Simulation summary

Measurements on F2Pb (Fm-3m) find a band gap of 5.84 eV (298 K, reflectance). F2Pb (Fm-3m, cubic) was studied in GW (G0W0 from PBE), where its theoretical band gap equals 6.2 eV.
Within DFT-HSE06, La5Pb3Cl (P63/mcm) is found to have a theoretical band gap of 0.0 eV.
Within HSE06@PBE, W2Se3S (Cm) is found to have a theoretical band gap of 1.3 eV.
HfS6TaV (P3m1, trigonal) (with the lattice vectors of VHfTaSe6) was studied in PBE+D3(BJ), where its theoretical band gap equals 0.0 eV.
ordered WSe0.25Te1.75 (P3m1, trigonal) (-3% [1-100] uniaxial strain) was studied in HSE06@PBE, where its theoretical band gap equals 0.9 eV.
Sn2CGe (Pm) was studied in PW91, where its theoretical band gap equals 0.0 eV.
Cl3KNa2 (Immm, orthorhombic) (+2% [100] uniaxial strain) was studied in HSEsol, where its theoretical band gap equals 6.2 eV.
CuAu-ordered Al0.5Ga0.5As (biaxially strained by +1.5% in the (110) plane) was studied in DFT-HSE06, where its theoretical band gap equals 1.5 eV.
ordered Mg0.5Hg0.5Te5 (C2/m, monoclinic) was studied in DFT-HSE06, where its theoretical band gap equals 0.0 eV.
Nb3W2Mo2 (Fmm2) (+2.25% biaxial strain in the (001) plane) was studied in DFT (LDA), where its theoretical band gap equals 0.0 eV.
Within WC, HfP2Sr (R-3m, rhombohedral) (at 1.5 GPa) is found to have a theoretical band gap of 0.0 eV.
Cd2HgSe6Zn3 (P3m1, trigonal) was studied in GLLB-SC, where its theoretical band gap equals 0.9 eV.